Simulation summary

1. Ru-Cu-Al compound RuCu$_2$Al (F-43m, cubic): DFT (PBEsol) E$_{form}$ -0.1 eV/atom
2. rock-salt magnesium selenide: r2SCAN meta-GGA E$_{form}$ -1.5 eV/atom [observed: formation enthalpy -272 kJ/mol (NaCl type (B1), 298 K)]
3. Th2NAsO (P3m1), +1.5% biaxial strain in the (0001) plane, other dimensions held: PBEsol+SOC calculated bandgap energy 0.7 eV
4. ScZrP2 (P4/mmm): HSE06 hybrid DFT E$_{form}$ -1.6 eV/atom
5. AgCN (P6mm): r2SCAN+D3(BJ) (remark: doubtful: it relaxed to a cell whose proportions differ from the given one's by over 8%) calculated lowest direct bandgap 2.596 eV
6. HgGaSSe (R3m, rhombohedral): r2SCAN+D3(BJ) lattice constant a 3.728 Å, cell parameter along the c axis 47.37 Å, density 6.663 g/cm^3, average nearest-neighbor distance 2.487 Å
7. hafnium silicide Hf$_5$Si (R32, rhombohedral), keeping the Ti$_5$Si lattice: rev-vdW-DF2 mean density of states in a window of roughly ±0.2 eV centred on E$_F$ 0.659 states/eV per atom
8. InAlPAs (R3m, rhombohedral), under biaxial strain of +1% in the (0001) plane: DFT (PBEsol) atomic volume 24 Å3/atom
9. Hf$_2$Ta$_2$CN$_3$ (P3m1, trigonal), keeping the Hf$_2$Zr$_2$CN$_3$ lattice: r2SCAN meta-GGA mean density of states in a window of roughly ±0.2 eV centred on E$_F$ 0.353 states/eV per atom
10. Ti-Cu compound TiCu$_2$ (P4/nmm, tetragonal): PET-MAD-S 1.6 (machine-learned potential) Hill shear modulus 52.45 GPa, Hill-averaged Young's modulus 138.3 GPa, elastic constant C$_{11}$ 155.2 GPa, elastic constant C$_{12}$ 122.6 GPa, elastic constant C$_{13}$ 104.5 GPa, elastic constant C$_{33}$ 169.6 GPa
11. Ta-Nb-Co-Cu compound TaNbCo$_3$Cu (R3m, rhombohedral): SG4 mean density of states in a window of roughly ±0.2 eV centred on E$_F$ 1.192 states/eV per atom
12. Pt-Ag-Au compound Pt$_2$AgAu$_5$ (I4/mmm, tetragonal): RPA@r2SCAN alloy formation enthalpy from the Pm-3m parent compounds PtAg$_3$ and PtAu$_3$ -12.05 meV atom⁻¹
13. Hf-Cu compound HfCu$_2$ (P6/mmm, hexagonal): HSE06 hybrid DFT (remark: doubtful: it includes the strain energy of another functional's geometry) E$_{form}$ -0.1 eV/atom
14. K$_2$AgSbO$_4$ (I-4, tetragonal), under biaxial strain of -1% in the (001) plane: DD-r2SCANH calculated lowest direct bandgap 3.852 eV
15. 3R-MoSSe, under 4 GPa: vdW-DF2 calculated bandgap energy 0.6 eV [observed: MoSSe (P3m1): optical gap 1.78 eV (film, 1 layer, 0 K, photoluminescence of the neutral exciton)]
16. MoGeSi (I4mm, tetragonal): PET-OMAD-S (machine-learned potential) Hill shear modulus 141.8 GPa, Hill-averaged Young's modulus 339.2 GPa, elastic constant C$_{11}$ 338.9 GPa, elastic constant C$_{12}$ 109.5 GPa, elastic constant C$_{13}$ 91.73 GPa, elastic constant C$_{33}$ 412.1 GPa
17. Nb-Ga compound NbGa (Cmcm, orthorhombic): HSE06 hybrid DFT (remark: without LO-TO splitting) highest phonon wavenumber at q = 0 (without LO–TO splitting) 304 cm^-1
18. Ti-Cu-Al compound Ti$_3$CuAl$_2$ (Pm, monoclinic): DFT (PBEsol) mean density of states in a window of roughly ±0.2 eV centred on E$_F$ 0.709 states/eV per atom, Hill shear modulus 50.21 GPa, Hill-averaged Young's modulus 132.1 GPa, orientationally averaged unscreened plasma frequency 2.587 eV, ρ$_{0λ}$ averaged over transport directions 21.80 10⁻¹⁶ Ω m², Poisson's ratio (Voigt–Reuss–Hill average) 0.315
19. alpha-gallium sesquioxide (R-3c, rhombohedral), uniaxial strain ∥ [1-100]: +3%: PBEsol+D3(BJ) calculated lowest direct bandgap 2.837 eV [observed: unstrained Ga2O3 (corundum, R-3c): smallest direct gap 5.32 eV]
20. scandium gallium aluminum nitride ScGaAl$_3$N$_5$ (Imm2, orthorhombic): revTPSS hole effective mass (harmonic mean over directions) 1.000 m_e
21. Ti-Pd-Cd compound Ti$_6$PdCd (Pm-3, cubic): HISS atomic volume 17 Å3/atom
22. lithium indium aluminum selenide Li$_2$InAlSe$_4$ (I-4, tetragonal): DFT (PBEsol) atomic volume 24 Å3/atom
23. magnesium cadmium zinc sulfide MgCd$_2$ZnS$_4$ (R3m, rhombohedral): WC atomic volume 23 Å3/atom
24. ordered K$_2$S$_{0.5}$Se$_{0.5}$ (P4/mmm, tetragonal): DFT (PBEsol) (remark: without LO-TO splitting) highest phonon wavenumber at q = 0 (without LO–TO splitting) 170 cm^-1